First-principles data

compound, space group, case, experiment, functional, remark, incompressibility [GPa]
fcc Fe, Fm-3m, -, "bulk modulus = 127 GPa (fcc, zero-pressure value from linear pressure fit, synchrotron X-ray diffraction)", AM05, not the ground state; doubtful, 327
ZrHf3O8, C222, -, -, PBE, -, 182
vanadium hafnium niobium oxide (VHf2NbO8), "Cmm2, #35", -, -, MACE-MPA-0 (machine-learned potential), -, 190
HfZrGe2O8, "C222, #21", -, -, CHGNet 0.3.0 (machine-learned potential), -, 166
Au-Ni-Sn compound Au3NiSn4, "P2/m, #10", -, -, PET-OMat-S (machine-learned potential), -, 78
sodium beryllium arsenide (NaBeAs), "P6_3/mmc, #194", -, -, PBE, -, 45
hafnium vanadium silicide (HfV4Si3), "I4/mcm, #140", -, -, PET-OMAD-S (machine-learned potential), -, 171
Ge3C, "P-6m2, #187", -, -, PBE, -, 75
indium gallium aluminum nitride (In2Ga3AlN6), "Pm, #6", -, -, PET-OMat-S (machine-learned potential), -, 148
antiperovskite Ca3PbO, -, at 1 GPa, -, RPBE+D3, -, 49
molybdenum silver telluride (Mo2AgTe4), "Fd-3m, #227", -, -, PET-OMat-S (machine-learned potential), -, 43
bismuth lanthanum oxide (BiLaO3), "R3c, #161", at 5 GPa, -, r²SCAN+rVV10, -, 106
V2CSi, "R-3m, #166", -, -, PET-MAD-S 1.6 (machine-learned potential), -, 177
WMoS2Se2, "P-6m2, #187", -, -, GFN1-xTB (tight binding), doubtful: it relaxed to a cell whose proportions differ from the given one's by over 8%, 56
lithium bismuth tin oxide (LiBiSn2O6), "P4/mmm, #123", -, -, PBE, -, 147
aluminum lead niobium oxide (AlPb2NbO6), "I4mm, #107", Amm2 order with 100% unlike pairs, -, PBE, -, 169
cubic CdS, "F-43m, #216", -, "CdS (greenockite, P63mc): bulk modulus = 62.7 GPa (single crystal, 298 K, adiabatic)", MACE-MPA-0 (machine-learned potential), -, 51
Mg3Y2Bi4, P-43m, -, -, MACE-MPA-0 (machine-learned potential), -, 41
ZrSiTe, "P4/nmm, #129", -, "bulk modulus = 40.9 GPa (single crystal, high-pressure single-crystal X-ray diffraction)", r2SCAN, doubtful: it relaxed to a cell whose proportions differ from the given one's by over 8%, 42
indium aluminum oxide (In3AlO6), "Cm, #8", -, -, MACE-MPA-0+D3(BJ) (machine-learned potential), -, 115
zinc-blende CuBr, -, -, bulk modulus = 39 GPa (zincblende), SevenNet-0 (machine-learned potential), -, 53
In2GaAl3N6, Cm, -, -, PET-MAD-S 1.6 (machine-learned potential), -, 180
zirconium titanium nitride (Zr3TiN4), "Pm-3m, #221", -, -, PET-OMat-S (machine-learned potential), -, 240
Ba3NP, Pm-3m, on the lattice of Sr3NP, -, MACE-MPA-0 (machine-learned potential), -, 78